Q: What does GGA-PBE give for the (11-20) surface of SnSi3 (space group P3m1) (4.1 Å film, hydrogen-capped)?
A: The film thickness t between the outermost non-hydrogen atom centers is 2.147 Å and the d_min (non-H atoms only) is 2.353 Å.

Q: What does GGA-PBEsol give for a (0001) film of Au2InGa2 (thickness ≈ 13 Å, indices referred to the ordered cell, Al substituted for the outermost Ga)?
A: The work function is 4.17 eV.

Q: What does GGA-PBE give for Ge(Si) in MnP-type platinum silicide (12.5% Ge-doped)?
A: The density of states N(E) averaged over approximately EF ± 0.4 eV is 0.259 states/eV per atom.

Q: What does HSE give for Y2ScInGa2N6 (space group Cm)?
A: The computed band gap is 2.42 eV.

Q: What does r²SCAN give for Se(P) (site 3 of 3) in In3P2As (space group Pmm2) (1 of 8 replaced)?
A: The computed widest band gap in the vicinity of the Fermi level is 0.472 eV and the computed occupied-unoccupied gap is 0.000 eV.

Task: estimate the optB88-vdW result for N(S) (next to 3 Hf) in HfSnS4 (space group P-3m1) (1 of 16 replaced) (remark: doubtful).
Answer: cell spin magnetic moment 0.430 Bohr magnetons and maximum spin magnetic moment on a single atom 0.141 Bohr magnetons

Q: What does HSE give for a (1 0 0)-oriented surface of germania (GeO2) (space group P43212) (5.0 Å thick layer)?
A: The E_vac − E_CBM is 4.45 eV.

Task: estimate the r²SCAN result for R-niobium(V) oxide (1 1 0) (space group C2/m) (11.0 Å thick layer).
Answer: E_vac − E_CBM 4.20 eV
When Nb2O5 (phase not stated) is measured, the electron affinity is 4.33 eV.

Task: estimate the PET-OMAD-S (machine-learned potential) result for BeCd4Se2Te3 (space group Cm) (remark: without LO-TO splitting).
Answer: highest-frequency Γ mode without LO–TO splitting 472 cm-1

Task: estimate the GGA-PBEsol result for As substituting for Ge (site 3 of 3) in Sn2Ge3Si3 (space group P3m1) (1 in 12).
Answer: computed occupied-unoccupied gap 0.000 eV

Task: estimate the HSE03 result for InGa2As3 (0 1 0) (space group Imm2) (12.5 Å thick layer).
Answer: E_vac − E_CBM 3.97 eV

Task: estimate the PET-MAD-S 1.6 (machine-learned potential) result for the (111) surface of NaTl-type LiCd (space group Fd-3m) (15.5 Å film).
Answer: surface energy σ 0.68 J/m2

Q: What does DFT-LDA give for a sheet of B6C3Se2S?
A: The harmonic mean of the directional hole effective masses is 0.334 m_0.

Task: estimate the PET-MAD-S 1.6 (machine-learned potential) result for wurtzite indium arsenide (10-10) (14.9 Å thick layer).
Answer: surface energy σ 0.50 J/m2
Measurements on InAs (F-43m) find a surface energy of 0.43 J/m² (single crystal, (110) face, indentation).

Q: What does DFT-LDA give for GaAlNP (11-20) (space group P3m1) (5.2 Å thick layer)?
A: The E_vac − E_CBM is 4.45 eV.

Q: What does GGA-PBEsol give for zinc-blende indium phosphide (1 1 0) (space group F-43m) (4.2 Å thick layer)?
A: The surface energy σ is 0.57 J/m2.
When it is measured, the surface energy is 0.86 J/m² ((110) face, fracture surface energy).

Q: What does GGA-PBE give for TiTaN (1 0 0) (space group Cmmm) (7.0 Å thick layer)?
A: The average nearest-neighbor distance is 2.092 Å, the film thickness t from the outermost nuclear positions is 6.099 Å and the separation of the closest pair of atoms is 2.015 Å.

Q: What does PBE+rVV10L give for a (10-10)-oriented surface of zincite (zinc oxide) (8.4 Å thick layer) (remark: doubtful: it includes the strain energy of another functional's geometry)?
A: The surface energy σ is 1.10 J/m2.

Task: estimate the GGA-PBEsol result for F(i)⁰ in InAlNSb (space group R3m) (28-atom cell, chemical potentials of the pure elements) (remark: doubtful: it includes the strain energy of another functional's geometry).
Answer: formation energy -3.38 eV

Q: What does GGA-PBEsol give for 9R-zinc sulphide (space group R3m)?
A: The computed minimum vertical band gap is 2.132 eV.
Experimentally, ZnS (zinc blende, F-43m) has a band gap of 3.7 eV.

Q: What does GGA-PBEsol give for Al(Cu)⁰ in WMoCuAl5 (space group P4/mmm) (32-atom cell, chemical potentials of the pure elements)?
A: The formation energy is -0.37 eV.

Task: estimate the GGA-PBE result for a (110) film of vanadium monoboride (VB) (roughly 8 Å in thickness, outermost V sites occupied by Hf).
Answer: work function 3.77 eV

Task: estimate the GGA-PBEsol result for TiHfCN (11-20) (space group R3m) (4.7 Å thick layer).
Answer: work function 3.58 eV

Task: estimate the r²SCAN result for ScInAl6N8 (space group Cm).
Answer: harmonic mean of the directional hole effective masses 2.179 m_0 and excess enthalpy over a mechanical mixture of P3m1 InAl3N4 and P3m1 ScAl3N4 -7.339 meV/atom

Q: What does PET-MAD-S 1.6 (machine-learned potential) give for the (001) surface of rock-salt LaS (space group Fm-3m) (5.8 Å film)?
A: The surface energy σ is 0.66 J/m2.

Task: estimate the GGA-PBE result for Ga(Si) (next to 4 Mo, 5 Si and 1 W) in WMo2Si6 (space group C222) (1 of 24 replaced) (remark: doubtful: it includes the strain energy of another functional's geometry).
Answer: substitutional energy 0.16 eV

Q: What does GGA-PBEsol give for V2CP MAX phase?
A: The density of states N(E) averaged over approximately EF ± 0.2 eV is 0.435 states/eV per atom.

Q: What does SCAN give for cubic magnesium silicide (1 1 0) (4.5 Å thick layer) (remark: doubtful: it includes the strain energy of another functional's geometry)?
A: The surface energy σ is 0.83 J/m2.

Task: estimate the PBE+D3(BJ) result for V(Te)⁰ (site 2 of 2) in Zn3SeTe2 (space group Cmc21) (24-atom cell, chemical potentials of the pure elements) (remark: doubtful: it includes the strain energy of another functional's geometry).
Answer: formation energy 3.26 eV

Task: estimate the GGA-PBEsol result for P(Se) (next to 2 Mo and 1 W) in a sheet of W2MoS4Se2 (1 of 6 replaced).
Answer: a-axis length 3.186 Å, unit cell dimension b 16.56 Å, separation of the outermost nuclei along the surface normal 3.304 Å, average distance from the dopant site to its 3 nearest neighbors 2.418 Å and areal strain based on area per atom 0.141 %

Task: estimate the DFT-LDA result for Ag3ClF2 (space group I4/mmm) (remark: doubtful: it includes the strain energy of another functional's geometry).
Answer: formation energy per atom -0.77 eV atom⁻¹

Q: What does GGA-PBEsol give for A-type yttria?
A: The average volume per atom is 13.2 Å^3/atom.
Measurements on Y2O3 (Ia-3) find a volume of 14.81 Å³/atom (diffraction).